First-principles data

[BEEF-vdW] CaF2-type platinum dialuminide(311) slab, 3.6 Å film (remark: doubtful: it includes the strain energy of another functional's geometry): surface energy = 1.63 J m⁻²
[MN15] delafossite ScCuO2 (R-3m), Pb_Sc defect, 1 in 13 (remark: doubtful): calculated largest E_g near the Fermi energy = 2.844 eV, calculated gap between the highest occupied and lowest unoccupied levels = 2.844 eV; vs experiment: undoped ScCuO2 (3-layer polytype, R-3m): optical gap 3.88 eV (powder, UV-vis absorption spectra)
[DFT-HSE06] V4Co3Ru (Im-3m): volume = 12.5 Å3/atom
[PET-OMAD-S+D3(BJ) (machine-learned potential)] In5GaSe6 (P3m1), neutral In vacancy (site 2 of 5), 36-atom cell, from the pure elements: defect formation energy = 2.13 eV
[AM05] MgHgI2 (R-3m), (11-20) surface, 6.1 Å film: valence band maximum below the vacuum level = 5.32 eV
[DFT-r2SCAN] MnCoPdAu6 (Cm): average nearest-neighbor distance around Mn (CN = 12) = 2.849 Å, average nearest-neighbor distance around Co (CN = 12) = 2.840 Å
[optB86b-vdW] BaCaSb(100) slab (P4/nmm), 12.3 Å film: work function Φ = 2.85 eV
[MACE-MPA-0 (machine-learned potential)] Ba2CuAu3P8 (C2): maximum zone-centre phonon frequency ω_max of the modelled cell = 367.9 cm-1, energy relative to the composition-weighted average of BaAu2P4 and BaCu2P4 in their Fddd forms = 2.575 meV per atom
[DFT-PBEsol] ScPd2Cu (I4/mmm) (remark: without LO-TO splitting): maximum zone-center phonon frequency (no LO-TO splitting) = 230 cm-1
[DFT-PBEsol] MoRu4Al3 (P4/mmm): DOS within ~0.4 eV of E_F = 0.447 states/eV per atom
[DFT-PBEsol] AuIn8(101) slab (I4/mmm), 8.2 Å film: surface energy = 0.45 J m⁻²
[DFT-PBEsol] SrYAgSe3 (P21/m), (001) surface, 8.9 Å film: average nearest-neighbor distance ⟨d_NN⟩ = 2.763 Å, slab thickness between the outermost nuclei = 6.771 Å, minimum nearest-neighbour distance = 2.595 Å
[MACE-MPA-0 (machine-learned potential)] CeHg(110) slab (Pm-3m), 8.0 Å film: surface energy = 0.66 J m⁻²
[DFT (LDA)] TiNbPd2Si2 (Pmn2_1), As_Si defect (next to 2 Nb, 4 Pd and 3 Ti), 25% As (remark: doubtful: the average over energy may be far from the value at the Fermi level itself, and can even change the other way): DOS within ~0.4 eV of E_F = 0.623 states/eV per atom
[HSEsol+SOC] perovskite-type cadmium metagermanate: calculated bandgap = 2.91 eV
[DFT-PBEsol] Pt6AgIn (P4/mmm), neutral v_In defect, 32-atom cell: DOS within ~0.4 eV of E_F = 0.843 states/eV per atom
[SevenNet-l3i5 (machine-learned potential)] Ba3ZrTi2O9 (Amm2), H_O defect (next to 1 Ti), 1 in 18: ΔE_sub = 4.10 eV
[DFT-PBEsol] RbAgInCl6 (C2), neutral Ag_i defect, 27-atom cell (remark: doubtful: the average over energy may be far from the value at the Fermi level itself, and can even change the other way): DOS within ~0.4 eV of E_F = 0.412 states/eV per atom
[DFT-PBEsol] Cs2SnCl2At2(100) slab (I4/mmm), 8.3 Å film: E_vac − E_CBM = 2.92 eV
[DFT-HSE06] Engel's salt (KMgH9C2O10), neutral Li_i defect, 46-atom cell: calculated largest E_g near the Fermi energy = 3.518 eV, calculated gap between the highest occupied and lowest unoccupied levels = 2.403 eV, net spin magnetic moment per cell = 1 μB, highest spin magnetic moment among all atomic sites = 0.268 μB
[DFT-PBEsol] zinc metatitanate (ZnTiO3) (Cmc2_1), (010) slab, 20.5 Å film: surface energy = 0.51 J m⁻²
[DFT-PBEsol] YCd7Se8 (P4/mmm), far pair: DOS within ~0.4 eV of E_F = 0.122 states/eV per atom
[PBEsol+DMFT] PtS (P42/m), Co substituting for Pt (site 3 of 3), 6.25% Co: largest long-lived d-shell local moment in the paramagnetic state = 1.202 μB, largest instantaneous d-shell moment m_inst = 1.541 μB
[DFT-HSE06] Mg3Y3CuZn2(10-10) slab (P-62m), 19.2 Å film (remark: doubtful: it includes the strain energy of another functional's geometry): surface energy = 1.30 J m⁻²
[HSE06+D3(BJ)] Hf4SnSe8Te2 (P3m1), Br substituting for Te (site 1 of 2), 1 in 6: DOS within ~0.4 eV of E_F = 0.136 states/eV per atom
[DFT-PBEsol] ScVAu4 (P4/mmm), Ag_Au defect (next to 5 Au, 4 Sc and 1 V), 1 in 16: ΔE_sub = 0.65 eV
[PBEsol+DMFT] Fe2Rh8Zn2Sn3Pb (I4/mmm): largest long-lived d-shell local moment in the paramagnetic state = 2.887 μB, largest instantaneous d-shell moment m_inst = 3.007 μB
[DFT-r2SCAN] clausthalite (lead(II) selenide), Ca_Pb defect, 1 in 16: lattice parameter a = 6.168 Å, ⟨d⟩ from the doped site to its 6 NNs = 3.021 Å, ΔV/V (per-atom volumes) = -0.540 %
[DFT-r2SCAN] In2Ga5Sb7 (R3m): lattice parameter a = 4.424 Å, lattice constant c = 75.96 Å
[DFT-r2SCAN] Ni9In2Sb (P4/mmm): lattice parameter a = 3.691 Å, lattice constant c = 11.09 Å
[optB88-vdW] Co2AuCuSn4 (P-3m1): calculated bandgap = 0.00 eV
[TM] Ca2ZnGa3Al4 (P-4m2), Sn_Ga defect (4-fold site), 1 in 12: DOS within ~0.4 eV of E_F = 0.253 states/eV per atom